Calculated properties

crystal	symmetry	system	method	remark	result	experiment
Zr2CN	#164	-	PET-MAD-S 1.6 (machine-learned potential)	-	V/N 13 Å³/atom	-
α-Si3N4	-	substitutional C impurity at the N site (CN) (site 2 of 4), 1 out of 16	PBEsol+D3(BJ)	doubtful	total magnetic moment per cell 0.500 μ_B; maximum local spin moment 0.331 μ_B	-
MgNi2P	#62	-	GGA-PBE	-	mean density of states in a window of roughly ±0.4 eV centred on E_F 0.384 states/eV per atom	-
WTi3C4	#166	-	GGA-PBE	doubtful: it includes the strain energy of another functional's geometry	E_form -0.7 eV atom⁻¹	-
pyrite-type OsS2	Pa-3	-	GGA-PBE	-	a-axis length 5.656 angstrom	a = 5.62 Å
Sc2Ni2Sn	P4/mbm	(100) surface, 10.5 Å film	GGA-PBE	doubtful: it includes the strain energy of another functional's geometry	surface energy per unit area 1.4 J m-2	-
Ga3Se2S	#8	-	HSE06@PBE	-	calculated band gap 1.7 eV	-
Sn2CGe	#160	(11-20)-oriented surface, t_film = 5.9 Å	GGA-PBEsol	-	calculated band gap 0.2 eV	-